{"compound": "Cu3PAs", "space_group": "P-6m2", "method": "rev-vdW-DF2", "remark": "doubtful: it includes the strain energy of another functional's geometry", "formation energy [eV per atom]": 0.21}
{"compound": "PdNi3GeSi3", "space_group": "Pm", "system": "+1% uniaxial strain along [010]", "method": "PET-OMat-S (machine-learned potential)", "volume [Å³ per atom]": 13.3}
{"compound": "lead zirconium oxide (PbZrO3)", "space_group": "Amm2", "system": "+0.8% biaxial strain in the (001) plane", "observed": "PbZrO3 (Amm2): a = 4.134, b = 5.89, c = 5.897 Å (diffraction, on the paper's own axes); unstrained PbZrO3 (Pbam): density = 8.3 g/cm³", "method": "r²SCAN", "lattice constant a [Å]": 4.171, "lattice constant b [Å]": 5.943, "lattice constant c [Å]": 5.978, "density [g/cm³]": 7.764, "mean distance to the nearest neighbour [Å]": 2.106, "shortest distance from Zr to its first shell of neighbours [Å]": 2.025}
{"compound": "GaBP2", "space_group": "R3m", "system": "+0.8% biaxial strain in the (0001) plane", "method": "r2SCAN+D3(BJ)", "calculated band gap [eV]": 0.82}
{"compound": "In2BrI", "space_group": "Cm", "method": "PET-OMAD-S (machine-learned potential)", "bulk modulus [GPa]": 20}
{"compound": "half-Heusler HfNiSi", "system": "-1.5% biaxial strain in the (001) plane", "method": "PBE", "remark": "doubtful", "mean electron effective mass [electron masses]": 0.67}
{"compound": "TlGaSeTe", "space_group": "P4mm", "method": "WC", "density of states within about 0.2 eV of the Fermi level [states/eV per atom]": 0.410, "mean Fermi velocity [10⁵ m/s]": 6.446}
{"compound": "InLi3O2", "space_group": "R-3m", "method": "PBE", "formation energy [eV per atom]": -1.22}